formula & symmetry & case & method & theoretical band gap [eV] & experimental value \\
\hline
NiPt3Al8 & Pm-3m & - & HSE & 0.00 & - \\
brownmillerite barium indate & - & biaxially strained by +2% in the (001) plane, cell otherwise fixed & DD-PBE0+SOC & 2.67 & Ba2In2O5 (Ima2): optical gap = 2.94 eV (at an unstated temperature, by diffuse reflectance spectroscopy, on a polycrystal) \\
rhombohedral LiAl₂NbO₆ & No. 146 & - & mTASK & 4.75 & - \\
tetragonal tristrontium aluminate (Sr₃Al₂O₆) & No. 139 & -0.8% isotropic strain within the (001) plane & HSE & 3.59 & unstrained Sr3Al2O6 (Pa-3): band gap = 6.3 eV \\
monoclinic Sn₂Pb₃Se₆ & No. 5 & - & SCAN+rVV10 & 0.00 & - \\
hexagonal barium disilicide (BaSi₂) & No. 191 & - & MN12-SX & 0.00 & BaSi2 (orthorhombic, BaSi2 type, Pnma): band gap = 1.3 eV (300 K, indirect; one of two listed values) \\
Cu2MnSiSe4 & I-42m & +1.6% biaxial strain in the (001) plane, other dimensions held & M06-SX & 1.97 & - \\
trigonal TiSnTe₄ & No. 156 & - & r2SCAN+rVV10 & 0.00 & - \\
ScLa2Y & I-4m2 & - & HISS & 0.00 & - \\
trigonal InGa₂PAs₂ & No. 156 & - & TASK & 1.06 & - \\
tetragonal LaCoNiP₂ & No. 119 & -1% isotropic strain within the (001) plane & HSE & 0.00 & - \\
orthorhombic Mg₇ZnO₈ & No. 47 & - & HSE & 5.74 & - \\
ScAgTe2 & P-421m & - & AM05 & 0.46 & - \\
trigonal Sc₃In₂YN₆ & No. 164 & - & rev-vdW-DF2 & 0.79 & - \\
3R-niobium disulfide & - & +3% [112̄0]/[0001] shear strain & HSE06+D3(BJ) & 0.00 & unstrained NbS2 (phase not stated): band gap = 0 eV (a metal, no gap) \\
tetragonal WAgPtNi & No. 119 & - & HSE & 0.00 & - \\